At the SevenNet-l3i5 (machine-learned potential) level, NiCoPt6 (P4mm) (remark: not the ground state) shows a θD from the mean sound velocity of 284.3 K.
According to DFT-PBE, Rb3TiF7 (No. 127) (+1% biaxial strain in (001), no Poisson relaxation) has a calculated minimum direct band gap of 3.128 eV.
At the DFT (r2SCAN) level, YTaAg3Ga3 (No. 115) shows a lattice constant a of 4.339 Å, a unit cell dimension c of 7.821 Å, a calculated density of 9.053 g/cc, a ⟨dNN⟩ of 2.840 Å, a smallest first-neighbour distance of yttrium of 2.998 Å and a longest Y–X distance (X = first-shell neighbor) of 3.095 Å.
At the WC level, W2AgPt (No. 25) shows an average DOS within approximately ±0.2 eV of the Fermi level of 0.528 states/eV per atom and a mean magnitude of the group velocity on the Fermi surface of 4.185 10⁵ m/s.
According to SevenNet-l3i5 (machine-learned potential), YTaO4 (P-4m2) has an average volume per atom of 11.6 A^3/atom. In the lab, YTaO4 (P2/c) shows a volume of 12.25 Å³/atom (diffraction).
According to DFT-PBEsol, GaAl3O6 (R3) (+1.5% biaxial strain in the (11-20) plane) (remark: doubtful) has a harmonic mean of the directional hole effective masses of 1.681 m_0.
At the PET-OMAD-S (machine-learned potential) level, Ga7BP8 (No. 6) shows a Voigt–Reuss–Hill shear modulus of 53.07 GPa, a Hill-averaged Young's modulus of 132.3 GPa, a ν_VRH of 0.246, a theoretical Vickers hardness (Hv, empirical model) of 8.014 GPa, an aggregate compressional wave velocity VP of 6.182 km s⁻¹ and a speed of sound (shear waves, polycrystal) of 3.588 km s⁻¹.
According to MACE-MPA-0 (machine-learned potential), InNaO (No. 123) has an average volume per atom of 16.7 A^3/atom.
At the DFT (LDA) level, NaBiO3 (No. 148) (in the unit cell of NaNbO3) shows a calculated band gap of 1.67 eV. Experimentally, unstrained NaBiO3 (R-3) has a band gap of 2.53 eV.
At the PBEsol+D3 level, AlGaP2 (P-4m2) shows an average volume per atom of 20.3 A^3/atom.
According to DFT (r2SCAN), LuCu2Li (No. 225) (remark: doubtful: it includes the strain energy of another functional's geometry) has a formation energy of -0.05 eV per atom.
At the DFT-PBE level, wurtzite AlN shows an elastic modulus C33 of 358.1 GPa, an elastic modulus C44 of 112.7 GPa, a ν_VRH of 0.240, a theoretical Vickers hardness (Hv, empirical model) of 18.29 GPa, an aggregate compressional wave velocity VP of 10.54 km s⁻¹ and a speed of sound (shear waves, polycrystal) of 6.168 km s⁻¹. Experiment gives it a C33 of 395 GPa (hexagonal, single crystal, 298 K), a C44 of 120 GPa (wurtzite, 300 K), a Poisson's ratio of 0.25 (ceramic, 298 K), a Knoop hardness of 1200 kgf/mm² (ceramic, 100 g load), a longitudinal speed of sound of 10800 m/s and a transverse speed of sound of 6280 m/s, or 6.28 km/s (ceramic).
At the DFT-PBEsol level, Li8GeO6 (No. 148) (ε_biax = +1.6% in the (0001) plane) shows a strain perpendicular to the (0001) plane of -0.953 %.
At the HSE06@PBE level, CdBe4STe4 (No. 44) shows a calculated band gap of 2.85 eV.
At the HSE06@PBE level, a free-standing 2D crystal of Pt3TeSSe4 (uniaxial strain εxx = +0.8%, x ∥ shortest lattice vector) (remark: doubtful) shows an electron affinity χ of 4.41 eV.
At the DFT-PBEsol level, LiBO2 (P21/c) shows a smallest first-neighbour distance of boron of 1.332 Å and a longest B–X distance (X = first-shell neighbor) of 1.412 Å.
At the PBE+D3(BJ) level, PbOS (No. 129) shows a formation energy of -0.32 eV per atom.
According to DFT-PBE, LaYTa2S8 (No. 8) has an effective mass of electrons of 0.44 m_0.
At the DFT-PBEsol level, K2TaNbO6 (No. 99) shows an average volume per atom of 12.7 A^3/atom.
At the DFT (LDA) level, CdSnO2 (No. 129) shows an average volume per atom of 15.2 A^3/atom.
At the MACE-MPA-0 (machine-learned potential) level, Cu2GeO2 (C2/c) shows an average volume per atom of 13.3 A^3/atom.
At the DFT-PBE level, C14 Laves phase NbFe2 (ε_biax = -3% in the (0001) plane) (remark: doubtful) shows an average DOS within approximately ±0.4 eV of the Fermi level of 1.218 states/eV per atom, a degree of spin polarisation around EF of 6.97 % and a maximum atom-resolved spin moment of 0.918 μ_B.
At the SevenNet-l3i5 (machine-learned potential) level, LiAlHf2O6 (Pmm2) (remark: without LO-TO splitting) shows a highest optical phonon frequency at Γ of 819 cm-1.
According to PET-OMat-S (machine-learned potential), Sc2GeSiO7 (No. 8) (ε_biax = +0.8% in the (001) plane) has an E_strain of 0.889 meV per atom and a direction-averaged in-plane stress σip (positive for tension) of 1.440 GPa.
According to PET-OMAD-S (machine-learned potential), ZrSi5N8 (No. 82) (ε_[100] = +0.8%, uniaxial) has an average volume per atom of 10.5 A^3/atom.
According to DFT (r2SCAN), Sr2ZrRuO6 (I4/m) (at 3 GPa) has a calculated band gap of 0.00 eV.
At the DFT (LDA) level, MoAsF (No. 160) (ε_[1-100] = +2.25%, uniaxial) shows an average volume per atom of 15.5 A^3/atom.
At the DFT-PBEsol level, Ni2AgCuAl2 (Amm2) (+2.4% biaxial strain in the (001) plane) shows a lattice constant a of 4.121 Å, a length of lattice vector b of 5.327 Å, a unit cell dimension c of 8.445 Å, a calculated density of 6.140 g/cc, a ⟨dNN⟩ of 2.454 Å and a smallest first-neighbour distance of aluminum of 2.435 Å.
According to RPBE, AuInSn3 (No. 9) (-1.5% [001] uniaxial strain, lateral dimensions fixed) has an average DOS within approximately ±0.2 eV of the Fermi level of 0.388 states/eV per atom.
At the DFT-PBE level, KAuO2 (No. 63) (remark: doubtful) shows a harmonic mean of the directional hole effective masses of 2.392 m_0.
According to MACE-MPA-0 (machine-learned potential), PtPdSi2 (No. 31) (ε_biax = +2.4% in the (100) plane) has an E_strain of 10.32 meV per atom and a direction-averaged in-plane stress σip (positive for tension) of 4.510 GPa.
According to PET-OMAD-S (machine-learned potential), NbSiC2 (P3m1) (+1% biaxial strain in the (0001) plane) has an average volume per atom of 12.3 A^3/atom.